Crystal & Space group & observed & Theory & Remark & Elastic stiffness constant C$_{33}$ [GPa] & Elastic stiffness constant C$_{44}$ [GPa] & Elastic stiffness constant C$_{66}$ [GPa] \\
\hline
body-centered orthorhombic BeH$_{2}$ & - & - & r²SCAN & - & 94.7 & 33.5 & 25.0 \\
HfNiSn half-Heusler & - & - & PBE0 & - & 267 & 84.5 & 84.5 \\
ferroelectric NaNO$_{2}$ & - & - & r2SCAN+D4 & - & 74.9 & 15.7 & 10.0 \\
Li2O & Fm-3m & C44 59 GPa (300 K, inelastic neutron scattering) & revPBE+D3 & - & 223 & 75.0 & 75.0 \\
Tl2SeO4 & Pnma & - & LDA & it relaxed far from the starting structure & 53.8 & 7.9 & 9.0 \\
GdB$_{6}$ & No. 221 & C44 42 GPa (single crystal, 200 K, ultrasonic) & optB88-vdW & - & 461 & 53.8 & 53.8 \\
rutile MgF$_{2}$ & - & C33 201 GPa (single crystal), C44 56.64 GPa (single crystal, 300 K), C66 95.7 GPa (sellaite, single crystal) & RPBE & - & 173 & 47.2 & 75.4 \\
wüstite (FeO) & - & C44 46 GPa (wüstite, single crystal) & r2SCAN+U & - & 275 & 81.9 & 46.8 \\
rock salt EuS & - & C44 27 GPa (ultrasonic velocity) & LAK & - & 135 & 29.8 & 29.8 \\
orthorhombic perovskite NaMnF$_{3}$ & - & - & r2SCANh & - & 98.6 & 22.0 & 28.6 \\
γ-Ge3N4 & Fd-3m & - & BLYP & - & 308 & 202 & 202 \\
Sr & No. 225 & C44 9.9 GPa (from measured phonon spectra) & LAK & - & 14.9 & 8.2 & 8.2 \\